DFT results

[r2SCAN+U] KFeO2 (Pna21): mean atomic volume = 16.4 Å3/atom [experiment: KFeO2 (Pbca): volume 15.55 Å³/atom (diffraction)]